Task: estimate the r2SCAN meta-GGA result for FeNiSb₆ (C2/m).
Answer: average volume per atom 24 Å3/atom

Task: estimate the r2SCAN+rVV10 result for BaCuGeO (P4/nmm).
Answer: average volume per atom 22 Å3/atom

Task: estimate the r2SCAN meta-GGA result for Co₃IrPd₄ (R3̄m).
Answer: average volume per atom 13 Å3/atom

Q: What does r2SCAN+rVV10 give for CaAl₂C₂ (P3̄m1)?
A: The average volume per atom is 13 Å3/atom.

Q: What does r2SCAN meta-GGA give for Ti₃CuBi (P4/nmm)?
A: The average volume per atom is 18 Å3/atom.

Q: What does r2SCAN+rVV10 give for CsZr₄N₅ (P6₃/mmc)?
A: The average volume per atom is 14 Å3/atom.

Task: estimate the r2SCAN meta-GGA result for Lu₂MgS₄ thiospinel.
Answer: average volume per atom 23 Å3/atom
In experiments on it, the volume is 23.44 Å³/atom (diffraction).

Q: What does r2SCAN+D4 give for V₆MoSe₁₄ (P6₃/m)?
A: The average volume per atom is 21 Å3/atom.